DFT results

* RbPbI3 (Pm-3m), at 2 GPa: GGA-PBE cell volume per atom 47 Å³/atom
* PtCu2NiSi4 (Pm): r²SCAN cell volume per atom 13 Å³/atom
* Ba2SnTiO6 (Fm-3m), -2% uniaxial strain along [001]: GGA-PBEsol calculated density 6.737 g cm⁻³, average nearest-neighbor distance ⟨dNN⟩ 2.150 Å, minimum first-shell coordination distance d_min of Sn 2.042 Å, first-shell Sn bond distance (max.) 2.092 Å, strain averaged over the two transverse directions 0.538 %
* Si3Ge5 (Pmm2, #25), -1.5% biaxial strain in the (100) plane: GGA-PBEsol wavenumber of the lowest-lying optical phonon at the Brillouin zone centre (negative if imaginary) 75.20 cm^-1
* TaSTe (P-6m2, #187): r2SCAN+rVV10 density of electronic states g(E) within roughly 0.2 eV on either side of the Fermi level 1.007 states/eV per atom
* InB5P6 (Amm2, #38): GFN1-xTB (tight binding) density of electronic states g(E) within roughly 0.4 eV on either side of the Fermi level 0.122 states/eV per atom
* HfO2 (P42/nmc), +3% biaxial strain in the (110) plane, other dimensions held: GGA-PBE (remark: without LO-TO splitting) highest optical phonon frequency at Γ 623 cm^-1 [experimental value: unstrained HfO2 (P21/c): highest zone-centre phonon 773 cm⁻¹ (Raman scattering)]
* In3As2Sb (P3m1, #156): SevenNet-l3i5 (machine-learned potential) E_form -0.2 eV atom⁻¹
* BeHgZn2Te4 (C2, #5): PBE+D3(BJ) cell volume per atom 29 Å³/atom
* NbVO5 (Cc), +3% uniaxial strain along [001]: GGA-PBE lattice parameter a 12.35 Å, unit-cell edge length b 4.814 Å, c 5.756 Å, calculated density 4.475 g cm⁻³, average nearest-neighbor distance ⟨dNN⟩ 1.779 Å, minimum first-shell coordination distance d_min of Nb 1.818 Å
* CuAlO2 (P4/mmm, #123): LDA (remark: doubtful: it includes the strain energy of another functional's geometry) E_form -1.5 eV atom⁻¹
* TaInB4 (Pmmm, #47): GGA-PBE electronic density of states at the Fermi level N(EF) 0.254 states/eV per atom, Voigt–Reuss–Hill shear modulus 83.82 GPa, Young's modulus (Voigt–Reuss–Hill average) 220.2 GPa
* SiGe (P3m1, #156), -0.8% biaxial strain in the (0001) plane: GGA-PBE lattice parameter a 3.930 Å, c 13.02 Å, calculated density 3.841 g cm⁻³, average nearest-neighbor distance ⟨dNN⟩ 2.398 Å, minimum first-shell coordination distance d_min of Ge 2.413 Å, first-shell Ge bond distance (max.) 2.497 Å
* Cd6S3Se2Te (P3m1): SevenNet-l3i5 (machine-learned potential) incompressibility 46 GPa
* Ga2AlAs3 (Cm, #8), Cm order with 50% unlike pairs: GGA-PBE calculated density 4.573 g cm⁻³, average nearest-neighbor distance ⟨dNN⟩ 2.484 Å, lattice parameter a 21.09 Å, unit-cell edge length b 4.063 Å, c 7.030 Å, lattice angle β of the conventional cell 109.4 degrees
* rock salt PbSe (Fm-3m, #225), -2% biaxial strain in the (111) plane: GFN1-xTB (tight binding) cell volume per atom 26 Å³/atom [experimental value: unstrained PbSe (Fm-3m): volume 28.67 Å³/atom (298 K, diffraction)]
* alpha-MoSi2 (I4/mmm), at 12 GPa: GGA-PBEsol (remark: without LO-TO splitting) highest optical phonon frequency at Γ 465 cm^-1 [experimental value: MoSi2 (I4/mmm) at ambient pressure: highest zone-centre phonon 440 cm⁻¹ (Raman scattering)]
* B1 KI, -1.5% uniaxial strain along [110]: r²SCAN calculated direct gap Eg,dir 4.603 eV [experimental value: unstrained KI (rocksalt, Fm-3m): band gap 6.0 eV]
* TiPtSi (F-43m, #216): GGA-PBEsol wavenumber of the lowest-lying optical phonon at the Brillouin zone centre (negative if imaginary) 258.3 cm^-1, average ε∞ 17.94, long-wavelength refractive index n∞ averaged over polarisation directions 4.236, double refraction (ne − no) 0.000
* Mo (Im-3m), started as Fmmm: GGA-PBEsol cell volume per atom 15 Å³/atom [experimental value: volume 15.59 Å³/atom (diffraction)]
* SnMgTe2 (P-6m2, #187): r²SCAN calculated band-gap energy 0.0 eV
* In2Al2As3Bi (Pm, #6): GGA-PBEsol (remark: without LO-TO splitting) highest optical phonon frequency at Γ 348 cm^-1
* CoPtPdNi (P4mm, #99): GGA-PBEsol (remark: doubtful: it includes the strain energy of another functional's geometry) E_form 0.0 eV atom⁻¹
* tetragonal SrZrO3 (I4/mcm, #140), +1.6% uniaxial strain along [001]: BLYP calculated band-gap energy 3.5 eV